Calculated properties

Task: estimate the HSE result for Ag4Nb5MoO15F5 (P1).
Answer: theoretical E_g 2.42 eV

As measured, USi3 (Pm-3m) has a band gap of 0 eV (a metal, no gap).
Task: estimate the GGA-PBEsol result for USi₃ (Pm3̄m).
Answer: theoretical E_g 0.00 eV